PBEsol, with independent particles gives YMgAl in P6₃/mmc (gap: HSE06, wavelength: 365, period: 100, width: 30, height: 150) a film RI at 365 nm of 2.27 and a film k at 365 nm of 3.28. DD-r2SCANH predicts that VOF₃ (vanadium oxytrifluoride) in P2₁/c has a calculated energy gap of 8.23 eV. r²SCAN predicts that Ti₃In in Pm3̄n has an E_f of -0.18 eV atom⁻¹. r²SCAN predicts that a LuGaO₃(221̄) slab in P2₁/c (remark: perhaps lowered by a distortion) has a surface formation energy of 1.23 J/m². r²SCAN gives Sc₂Hf₅N₈ in I4/mmm a rigidity modulus of 176 GPa and a Young's modulus (Y) of 421 GPa. Meep, on r2SCAN+U predicts that Ag₅CuO₈ in P1̄ (gap: HSE06, wavelength: 365, period: 100, width: 30, height: 150) has a polarization extinction ratio (PER) of the wire grid at 365 nm of 22.5 dB and a wire-grid polarizer transmittance at 365 nm of 65 %. r²SCAN predicts that ScIr2O6 in P-31m has a maximum atomic magnetic moment μ_max of 0.62 μ_B, a μ_0M of 0.00 T, an abs(P(E_F)) of 0.00 % and an energy gain of the FM state over the most stable alternative spin configuration of -15 meV per magnetic atom. r²SCAN gives spinel AgIn₅S₈ an E_f of -0.72 eV atom⁻¹. Boltzmann equation in PET-OMat, on a structure that the potential relaxed and DFT didn't predicts that Mg₄VO₅ in R3̄m (temperature: 300) has a directionally averaged lattice contribution to the thermal conductivity at 300 K (MLFF + BTE) of 20.35 W/m·K, a largest principal value of the lattice thermal conductivity tensor at 300 K (machine learning interatomic potential, phonon BTE) of 22.74 W/m·K, a smallest principal value of the MLIP-based BTE lattice thermal conductivity tensor at 300 K of 15.58 W/m·K, a κ_L,max/κ_L,min at 300 K (MLIP, BTE) of 1.46, an average lattice thermal conductivity without isotope scattering at 300 K from the Boltzmann transport equation with a machine-learned interatomic potential of 21.64 W/m·K and a phonon ⟨Γ/ω⟩ at 300 K (MLIP, BTE) of 0.96 %. r2SCAN+rVV10 gives a TlGeTe₂(012) slab in P2₁/c a surface formation energy of 0.27 J/m². Boltzmann equation in r2SCAN predicts that CoMnSe₂ in I4̄2d (temperature: 300) has an average phonon linewidth-to-frequency ratio at 300 K from the Boltzmann transport equation with r2SCAN of 1.00 % and a fraction of the phonon thermal conductivity carried by interband tunneling at 300 K (r2SCAN BTE) of 1.50 %. r²SCAN gives Cu2MgTiS4 in P-42m an atomic volume of 22.2 A^3/atom. r2SCAN+rVV10 gives LuNbO₃ in Ima2 an E_f of -3.35 eV atom⁻¹. r²SCAN predicts that Mn₂SnS₄ in Cmmm has a bulk modulus of 59 GPa. r²SCAN predicts that Ti₃NbC₄ in I4/mmm has a rigidity modulus of 208 GPa and a Young's modulus (Y) of 499 GPa. In the lab, Ti0.75Nb0.25C (alloy, Fm-3m) shows a Young's modulus of 497 GPa (nanoindentation). r²SCAN predicts that Cd₃(AsO₄)₂ (cadmium arsenate) in P2₁/c has a net magnetic moment μ of 0.00 μB per atom.